Calculated properties

GaAlAsP (space group R3m) by r2SCAN => bulk elastic modulus 81 GPa
NbTe$_{4}$Br (space group C2/c) by HSE06 => calculated E$_{g}$ (direct) 0.84 eV
L10 NiPt(100) surface (space group P4/mmm) by r2SCAN => surface energy per unit area 2.3 J m⁻²
Si2Se (space group Imma) by r2SCAN => ΔH$_{f}$ -0.2 eV atom⁻¹
Ba6Ca7H26 (space group P-1), no spin by r2SCAN => calculated electronic band gap 3.1 eV
monoclinic Ba$_{2}$BiTaO$_{6}$ by HSE06, with r2SCAN's spin-orbit correction => calculated absorber band gap in the cell 2.95 eV [expt.: Ba2BiTaO6 (R-3): band gap 3.2 eV (film, 40 nm, optical absorption)]
Sr$_{3}$Fe$_{2}$O$_{5}$ (space group Immm), transition: Néel by HSE06 fit to orders, Monte Carlo => T_N (HSE06, fit to magnetic configurations) 206 K
Be$_{2}$SnGeP$_{4}$(114) surface (space group I$\bar{4}$) by r2SCAN (remark: may be polar) => surface energy per unit area 1.1 J m⁻²
CdGa$_{2}$GeN$_{4}$ (space group I$\bar{4}$2m) by AFQMC on cohesion (against r2SCAN) => AFQMC correction to the cohesive energy 0.10 eV atom⁻¹
Heusler Co2NbAl (space group Fm-3m) by r2SCAN+rVV10 => ΔH$_{f}$ -0.5 eV atom⁻¹
TaB (space group Cmcm) by PBEsol => density ρ 14.34 g cm⁻³, electronic DOS g(E$_{F}$) 0.22 per eV per atom [expt.: density 14.29 g/cm³ (CrB type, X-ray)]
Ge$_{3}$TeSe$_{2}$ (space group P3m1) by HSE06 => calculated electronic band gap 0.7 eV
potassium orthotungstate (space group C2/m) by r2SCAN => density ρ 4.24 g cm⁻³, formation energy with respect to competing phases -105 meV per atom, cohesive energy of the solid 5.38 eV atom⁻¹ [expt.: density 4.208 g/cm³ (monoclinic)]
ilmenite-type lithium metaarsenate by r2SCAN+rVV10 => density ρ 4.61 g cm⁻³, formation energy with respect to competing phases -55 meV per atom, cohesive energy of the solid 4.42 eV atom⁻¹ [expt.: LiAsO3 (C2/c): density 3.66 g/cm³ (single crystal, pycnometry)]
Ba$_{2}$SrWO$_{6}$ (space group C2/m) by r2SCAN => V/N 16 Å³/atom
HoCoAl$_{2}$ (space group Cmcm) by r2SCAN => bulk elastic modulus 97 GPa
MnSnF$_{4}$ (space group Cmc2$_{1}$) by r2SCAN+U => maximum local magnetic moment 4.16 μB, μ_0M_s 0.00 T, min(E$_{non}$-FM) − E$_{FM}$ -13 meV per magnetic atom
Pd$_{4}$Au$_{4}$Cd(211) surface (space group I4/mmm) by r2SCAN => surface energy per unit area 1.4 J m⁻²
SrCaTi2O6 (space group Cmcm) by HSE06 => calculated electronic band gap 3.6 eV
Sr$_{3}$(SeO$_{3}$)$_{2}$Cl$_{2}$ (space group C2) by r2SCAN => density ρ 4.00 g cm⁻³, formation energy with respect to competing phases -27 meV per atom, cohesive energy of the solid 4.58 eV atom⁻¹
Mn$_{4}$Co$_{3}$ (space group I4/mmm), double counting: fixed, bands: pbesol, kelvin: 600 by PBEsol+DMFT at 600 K with a fixed double counting, paramagnetic => gap in the paramagnetic DMFT spectral function 0.0 eV, largest persistent on-site moment along one axis in the paramagnetic DMFT solution 3.30 μB, largest unscreened (instantaneous) local moment along one axis within DMFT 3.51 μB
InAl(BO$_{3}$)$_{2}$ (space group R$\bar{3}$) by AFQMC on cohesion (with the RPA's size correction) => auxiliary-field QMC cohesive energy E$_{coh}$ 6.154 eV atom⁻¹, fraction of the cohesive energy due to electron correlation 30 %
Ag$_{2}$CdSnTe$_{3}$S (space group Cm) by r2SCAN => V/N 31 Å³/atom
Rb$_{2}$SiAs$_{2}$ (space group Ibam) by r2SCAN+rVV10 => calculated electronic band gap 1.3 eV